Calculated properties

When Al2Fe7 (P-3m1) (under 9 GPa pressure) is calculated with SCAN+rVV10, the D(E) averaged from about 0.2 eV below to about 0.2 eV above E_F is 0.506 states/eV per atom, the spin polarization near the Fermi level is -28.35 % and the largest local magnetic moment (spin contribution) is 2.438 μ_B.
When Au2CaGa2Sc (P-3m1) (under 2 GPa pressure) is calculated with r²SCAN+SOC, the cell volume per atom is 19.5 Å3/atom.
We ran r²SCAN+D3(BJ) on ordered YSBr0.5I0.5 (Pmm2) (remark: doubtful) and found that its hole effective mass m_h* harmonically averaged over directions is 0.622 m_0.
We ran HSE06 on LuO2Sn (C2/m) and found that its cell volume per atom is 16.7 Å3/atom.
We ran r²SCAN on IrMo3Nb4 (Pmmm) and found that its E_f is -0.27 eV/atom.
When rutile-type O2Ru (+1.5% (110) biaxial strain) is calculated with HSE06, the D(E) averaged from about 0.2 eV below to about 0.2 eV above E_F is 0.180 states/eV per atom, the ΔE vs. the undeformed cell is 10.17 meV per atom and the mean in-plane stress σ_∥ (positive = tensile) is 10.34 GPa.
When KLi2AsBr6 (R-3) is calculated with r²SCAN0, the calculated minimum vertical band gap is 4.913 eV.
When Ge3Si5 (R3m) is calculated with HISS+SOC, the calculated bandgap is 1.27 eV.
We ran r²SCAN on Mg2O7V2 (P-1) and found that its lattice parameter a is 4.930 Å, its b-axis length is 5.407 Å, its c is 10.59 Å, its theoretical density is 3.285 g/cm^3, its mean nearest-neighbor separation is 1.757 Å and its distance from oxygen to the closest atom in its first coordination shell is 1.632 Å. In the lab, it shows a = 4.93, b = 5.42, c = 10.679 Å (triclinic, powder XRD, on the paper's own axes) and a density of 3.26 g/cm³ (triclinic, from X-ray cell).
When CoCrFePb (F-43m) is calculated with SCAN (remark: doubtful: it includes the strain energy of another functional's geometry), the E_f is 0.48 eV/atom.
When TaNbAu2 (P4/mmm) (on the lattice of TaNbPd2) is calculated with r²SCAN, the ρ × λ parallel to the c axis is 12.00 10⁻¹⁶ Ω m².
When ordered In0.2Al0.8As0.4Sb0.6 (Cm) (-2% [010] uniaxial strain) is calculated with PET-OMAD-S+D3(BJ) (machine-learned potential) (remark: without LO-TO splitting), the highest optical phonon frequency at Γ is 355 cm^-1.
We ran r²SCAN on YSH (P-6m2) (-0.8% biaxial strain in the (11-20) plane) and found that its strain perpendicular to the (11-20) plane is 0.361 %.
When F4SSe3Zn4 (P1) is calculated with PET-MAD-S 1.6+D3(BJ) (machine-learned potential), the cell volume per atom is 19.8 Å3/atom.
When SrCaSn2Te3S (Pm) is calculated with r²SCAN, the theoretical density is 4.923 g/cm^3, the mean nearest-neighbor separation is 2.949 Å, the lattice parameter a is 7.804 Å, the b-axis length is 4.485 Å, the c is 7.880 Å and the conventional-cell β is 107.5 degrees.
We ran PBEsol on rutile-type O2W and found that its D(E) averaged from about 0.4 eV below to about 0.4 eV above E_F is 0.268 states/eV per atom and its highest Γ-point phonon frequency of the simulation cell is 742.3 cm^-1.
We ran HSE06+BSE on Sr2Ag2AsPO8 (Amm2) (+2% uniaxial strain along [010], other dimensions held) and found that its E_b^exc of the direct-exciton ground state is 0.873 eV and its n(589 nm) with excitonic effects is 1.861.
When rock-salt CsF (Fm-3m) (+1.6% [001] uniaxial strain) is calculated with LDA, the m_e* is 0.40 m_0.
We ran GLLB-SC on MgTlSb (P4/nmm) and found that its hole effective mass m_h* harmonically averaged over directions is 0.273 m_0.
We ran Stillinger-Weber (force field) on SSeTe4Zn6 (I222) (-0.8% (010) biaxial strain) (remark: doubtful: it relaxed to a cell whose proportions differ from the given one's by over 8%) and found that its cell volume per atom is 24.5 Å3/atom.
When Li3NbO4 (I4/mmm) (-0.75% (110) biaxial strain) is calculated with PBEsol (remark: without LO-TO splitting), the highest optical phonon frequency at Γ is 686 cm^-1.
We ran SCAN+rVV10 on Sn2Se3 (R-3m) and found that its E_f is -0.35 eV/atom.
When Cd2SnTi (P4/mmm) is calculated with PET-OMAD-S (machine-learned potential) (remark: without LO-TO splitting), the highest optical phonon frequency at Γ is 207 cm^-1.
We ran r²SCAN on HfN (P6_3/mmc) (remark: doubtful: two programs disagree under PBEsol) and found that its cell volume per atom is 11.5 Å3/atom. In experiments on HfN (Fm-3m), the volume is 11.53 Å³/atom (diffraction).